MgZnO2 [P-4m2], (001)-plane biaxial strain: -1.5%
functional: r²SCAN
cell volume per atom: 11.7 Å^3/atom

Al4TeSeS2 [P3m1]
functional: r2SCAN+D3(BJ)
cell volume per atom: 24.7 Å^3/atom

CoNiSi4 [C2/m], (001)-plane biaxial strain: -1.6%
functional: SevenNet-l3i5 (machine-learned potential)
cell volume per atom: 12.9 Å^3/atom

AgBiO2 [C2/m]
functional: DFT-LDA
cell volume per atom: 17.5 Å^3/atom

Ba2SrCaTi4O12 [I4/mmm], (110)-plane biaxial strain: +2%
functional: DFT-LDA
cell volume per atom: 12.0 Å^3/atom

Cd3PAs [P3m1], at 2 GPa
functional: CHGNet 0.3.0 (machine-learned potential)
cell volume per atom: 23.5 Å^3/atom

TiTa2W3 [P2/m], (100)-plane biaxial strain: +2.4%
functional: r²SCAN
cell volume per atom: 17.0 Å^3/atom

HfTlAlAs2 [P-4m2]
functional: GGA-PBEsol
cell volume per atom: 26.0 Å^3/atom

NbRu [P4/mmm], +1.2% uniaxial strain along [110]
functional: GGA-PBE
cell volume per atom: 16.0 Å^3/atom
experiment: unstrained NbRu (P4/mmm): volume 15.21 Å³/atom (diffraction)

WMoO6 [P4mm]
functional: PET-OMAD-S (machine-learned potential)
cell volume per atom: 13.9 Å^3/atom

W3MoO12 [Pmm2]
functional: GGA-PBE
cell volume per atom: 14.4 Å^3/atom

NaLiS2 [P6_3/mmc], -1.6% strain applied along the [1-100] axis
functional: PET-OMAD-S (machine-learned potential)
cell volume per atom: 18.9 Å^3/atom

BaCaSn2O6 [P4/mmm]
functional: DFT-LDA
cell volume per atom: 13.3 Å^3/atom

In2Al2N3Sb [P3m1], (0001)-plane biaxial strain: -3%
functional: r2SCAN+D3(BJ)
cell volume per atom: 15.5 Å^3/atom

HfTi3Si4 [Pmmm]
functional: PET-OMAD-S (machine-learned potential)
cell volume per atom: 14.9 Å^3/atom

Mg2CdZn5Se8 [R3m], (0001)-plane biaxial strain: -2%
functional: GGA-PBE
cell volume per atom: 24.5 Å^3/atom

Fe2TiO5 [Cmc21]
functional: PET-OMat-S (machine-learned potential)
cell volume per atom: 11.8 Å^3/atom
experiment: Fe2TiO5 (C2/c): volume 10.43 Å³/atom (diffraction)

PdO2 [I41/amd]
functional: SevenNet-l3i5 (machine-learned potential)
cell volume per atom: 12.5 Å^3/atom

Na4Ag2Co3O6 [C2/c]
functional: PBE+U
cell volume per atom: 13.4 Å^3/atom

RbSr3AsSe2 [P4/mmm], (001)-plane biaxial strain: -2%
functional: PET-OMat-S (machine-learned potential)
cell volume per atom: 36.3 Å^3/atom

MoSiC2 [P3m1], (10-10)-plane biaxial strain: +1%
functional: r2SCAN+SOC
cell volume per atom: 11.8 Å^3/atom

NbRuO4 [Cmmm]
functional: GGA-PBEsol
cell volume per atom: 11.0 Å^3/atom

LaAgO2 [R-3m]
functional: GGA-PBEsol
cell volume per atom: 18.9 Å^3/atom

rock salt ErSb, (111)-plane biaxial strain: -1%
functional: GGA-PBE
cell volume per atom: 30.2 Å^3/atom
experiment: unstrained ErSb (Fm-3m): volume 28.46 Å³/atom (diffraction)

Cu2AlSn [P-6m2]
functional: GGA-PBEsol
cell volume per atom: 16.6 Å^3/atom

NbW3 [P4/mmm]
functional: DFT-LDA
cell volume per atom: 15.8 Å^3/atom

zinc-blende MgSe [F-43m]
functional: PET-OMat-S (machine-learned potential)
cell volume per atom: 27.0 Å^3/atom

CdZn3O4 [Cm], P1 order with 46% unlike pairs
functional: MACE-MPA-0+D3(BJ) (machine-learned potential)
cell volume per atom: 13.1 Å^3/atom

In2AlN3 [Cmc2_1], at p = 20 GPa
functional: PBEsol+D3(BJ)
cell volume per atom: 12.2 Å^3/atom

NbGe3 [Pm-3n]
functional: GGA-PBE
cell volume per atom: 17.3 Å^3/atom

Ca2CoGaO5 [Ima2]
functional: PBE+U
cell volume per atom: 12.4 Å^3/atom

Cd4SeTe3 [Pmm2]
functional: GGA-PBEsol
cell volume per atom: 32.6 Å^3/atom